| Crystal | Symmetry | Case | experiment | Method | Remark | Result |
|---|---|---|---|---|---|---|
| CsCl-type ruthenium monosilicide | - | substitutional silver on the ruthenium site (Ag_Ru), 1/16 substitution | - | GGA-PBEsol | - | DOS near E_F (about ±0.4 eV) 0.277 states/eV per atom |
| Al2O3 | Pbcn | Ni substituting for Al, 1 in 16 | - | HSE | - | length of lattice vector a 7.043 Å; unit-cell edge length b 4.787 Å; lattice parameter c 4.922 Å; average of the 6 shortest interatomic distances from the doping site 1.954 Å; volumetric strain based on volume per atom 0.314 % |
| Mg4Co | I4/m | - | - | HSE | - | DOS near E_F (about ±0.4 eV) 0.255 states/eV per atom |
| SrSnS2 | P21/m | (010) face, 8.3 Å thick layer | - | r²SCAN | - | conduction band minimum below the vacuum level 3.05 eV |
| ZrCu2Sn | P63/mmc | neutral copper-on-tin antisite (Cu_Sn), 32-atom supercell | - | GGA-PBEsol | - | DOS near E_F (about ±0.4 eV) 0.236 states/eV per atom |
| Ga2Al3As4Sb | Imm2 | (010) surface, 4.1 Å film | - | GGA-PBEsol | - | surface formation energy 0.60 J/m^2 |
| SrCuSeF | P4/nmm | (100) surface, 4.0 Å film | SrCuSeF (P4/nmm): band gap = 2.8 eV (film, UV-vis-NIR optical transmission) | r²SCAN | - | theoretical lowest direct bandgap 1.178 eV |
| Y4CTe2 | C2/m | (001) face, 14.6 Å thick layer | - | vdW-DF-cx | - | work function 2.65 eV |
| CuO (copper monoxide) | P42/mmc | substitutional tin on the copper site (Sn_Cu), 1/16 substitution | - | HSE | doubtful: it includes the strain energy of another functional's geometry | ΔE_sub -0.77 eV |
| Hf5Ge4 | P63/mcm | neutral Hf vacancy (8-fold site), 36-atom cell | - | TPSS | - | DOS near E_F (about ±0.4 eV) 0.453 states/eV per atom |
| Ti6C2N | P42/mnm | (100) face, 9.9 Å thick layer | - | HSE12s | - | work function 3.04 eV |
| Ta4TiC5 | Immm | (010) face, 8.8 Å thick layer | - | r²SCAN | - | work function 3.49 eV |
| Zr3SiN | Cmcm | (100) face, 5.1 Å thick layer | - | MGGAC | - | work function 3.38 eV |
| 1T-silicon ditelluride | P-3m1 | substitutional antimony on the tellurium site (Sb_Te), 1/36 substitution | - | mBEEF | doubtful: it includes the strain energy of another functional's geometry | ΔE_sub 0.90 eV |
| T′-La-438 | - | substitutional iron on the nickel site (Fe_Ni) (site 1 of 2), 1/6 substitution | - | r2SCAN+rVV10 | - | DOS near E_F (about ±0.4 eV) 0.103 states/eV per atom; spin polarization around the Fermi energy 12.19 %; total magnetization of the cell 7.962 μB; highest spin magnetic moment among all atomic sites 3.328 μB |
| Mg2Sc3Pd3 | P63/mcm | substitutional titanium on the scandium site (Ti_Sc), 1/12 substitution | - | r2SCAN+SOC | doubtful: it includes the strain energy of another functional's geometry | ΔE_sub 0.92 eV |
| Ti2Pt | I4/mmm | (100) surface, 6.3 Å film | - | r²SCAN | - | surface formation energy 2.26 J/m^2 |
| ordered FrNa0.5Li1.5P | Pm | - | - | r2SCANh | - | theoretical bandgap energy 1.28 eV |
| MgHg3ZnTe5 | R3m | - | - | HSE | - | theoretical bandgap energy 0.56 eV |
| Mg9Si5 | P63/m | substitutional iridium on the silicon site (Ir_Si) (site 1 of 3), 1/10 substitution | - | PBEsol+SOC | doubtful: it includes the strain energy of another functional's geometry | ΔE_sub 0.34 eV |
| OsTlO3 | R-3 | - | - | HSE | - | theoretical bandgap energy 0.19 eV |
| PtGeTe | Pca21 | (010) face, 12.6 Å thick layer | - | HSE | - | theoretical bandgap energy 0.26 eV |
| Y2NiZn | Fm-3m | (110) face, 12.1 Å thick layer | - | MS1 | - | work function 3.29 eV |
| NbMo | Pm-3m | (110) face, 6.8 Å thick layer | - | PET-OMAD-S (machine-learned potential) | - | surface formation energy 2.73 J/m^2 |
| K2Ag2GeSe4 | Fddd | (010) face, 10.2 Å thick layer | - | r²SCAN | - | surface formation energy 0.26 J/m^2 |
| Cu9SbAs2S12 | I-42m | Ge substituting for As, 1 in 4 | - | HSEsol | - | DOS near E_F (about ±0.4 eV) 0.202 states/eV per atom |
| HfZrMoRh | P4mm | neutral vacant hafnium site (Vac_Hf), relative to the pure elements, supercell of 32 atoms | - | HSE | doubtful: it includes the strain energy of another functional's geometry | E_f 4.51 eV |
| Sc4HfNi5 | P4/mmm | (110) face, 8.8 Å thick layer | - | GGA-PBEsol | - | work function 3.58 eV |
| Ti4GaGeN2 | P-6m2 | - | - | PET-OMAD-S (machine-learned potential) | - | softest optical mode frequency at q = 0 (negative if unstable) 95.35 cm-1 |
| YScCu2 | P4/mmm | - | - | LDA | doubtful: it includes the strain energy of another functional's geometry | formation enthalpy -0.18 eV atom⁻¹ |
| Ta8Ag3Au | P1 | - | - | HSE12s | doubtful: it includes the strain energy of another functional's geometry | enthalpy of mixing ΔH_mix from the C2/m end members Ta2Au and Ta2Ag -0.156 meV per atom |
| ScAs3S6 | P21/m | substitutional tin on the arsenic site (Sn_As) (site 1 of 3), 1/12 substitution | - | rVV10 | - | ΔE_sub -0.39 eV |